SevenNet-0 (machine-learned potential) predicts that the neutral Lu vacancy in ZrScLuO$_{5}$ in Cmc2$_{1}$ (32-atom supercell, elemental reference states) has a ΔE$_{f}$ of 12.15 eV.

DFT (LDA) predicts that substitutional Cl on the S site (site 2 of 3) in GaInS$_{3}$ in P6$_{1}$ (sublattice concentration 1/18) (remark: doubtful: the moment doesn't fit the electron count, so bands are partly filled on this k-mesh) has a calculated maximum bandgap in the neighbourhood of the Fermi energy of 1.428 eV and a calculated E$_{LUMO}$ − E$_{HOMO}$ of 0.000 eV. As measured, undoped GaInS3 (P61) has a band gap of 2.73 eV (imaging spectroscopic ellipsometry).

hybrid DFT (HSE06) gives the Ta$_{2}$Y$_{2}$C$_{3}$(001) surface in C2/m (t$_{film}$ = 10.9 Å) a work function Φ of 3.91 eV.

rVV10 predicts that SnW$_{4}$S$_{10}$ in Cm has an enthalpy of formation of -0.69 eV per atom.

DFT (r2SCAN) gives the Ni$_{3}$Fe$_{2}$Mn(101) surface in P4/mmm (t$_{film}$ = 4.8 Å) a magnetization M of 2.01 μ_B/atom.

DFT (LDA) gives the Ti$_{2}$Ge(001) surface in I4/mmm (t$_{film}$ = 14.3 Å) (remark: doubtful: it includes the strain energy of another functional's geometry) an E$_{surf}$ of 1.74 J m⁻².

DFT (LDA) predicts that substitutional Fe on the Pt site in PtIr$_{3}$ in P4/mmm (sublattice concentration 1/8) has a N(E) within ~0.4 eV of E$_{F}$ of 1.048 states/eV per atom, a spin polarization near the Fermi level of 1.26 %, a net spin magnetisation per cell of 3.025 μB and a maximum spin magnetic moment on a single atom of 2.834 μB.

r2SCAN+SOC gives the Au$_{2}$Nb(11-20) surface in P6/mmm (t$_{film}$ = 9.2 Å) a work function Φ of 5.08 eV.

r2SCAN+rVV10 gives the (110) surface of CoNiCu3 in I4mm (7.0 Å film) (remark: doubtful: it includes the strain energy of another functional's geometry) an E$_{surf}$ of 2.34 J m⁻².

DFT-PBEsol gives the neutral Sr vacancy (site 1 of 2) in GaRuSr$_{4}$O$_{8}$ in Cmmm (28-atom simulation cell) (remark: not the ground state) a net spin magnetisation per cell of 4 μB and a maximum spin magnetic moment on a single atom of 1.039 μB.

DFT (LDA) predicts that a neutral N interstitial in LaCoNi in P-6m2 (24-atom cell, from the pure elements) (remark: doubtful: it includes the strain energy of another functional's geometry) has a ΔE$_{f}$ of -1.11 eV.

DFT (r2SCAN) gives a neutral Al-on-Ta antisite in Al$_{3}$Ru$_{5}$Ta$_{2}$ in P-1 (30-atom simulation cell) a N(E) within ~0.4 eV of E$_{F}$ of 0.424 states/eV per atom.

DFT-PBEsol predicts that a (100)-oriented film of In$_{3}$Pd$_{2}$ (slab thickness of about 11 Å) has a work function Φ of 4.52 eV.

DFT (r2SCAN) predicts that the neutral B vacancy (9-fold site) in W$_{2}$TaB$_{4}$ in Immm (35-atom simulation cell) has a N(E) within ~0.4 eV of E$_{F}$ of 0.290 states/eV per atom.

DFT (LDA) predicts that Ir substituting for W in wolframite-type MgWO4 in P2/c (1 in 8) (remark: doubtful: it includes the strain energy of another functional's geometry) has a ΔE$_{sub}$ of 7.41 eV.

r2SCAN+SOC predicts that ordered Hf$_{0.5}$Zr$_{0.5}$Sb$_{0.5}$As$_{0.5}$ in P-3m1 has a N(E) within ~0.4 eV of E$_{F}$ of 0.292 states/eV per atom.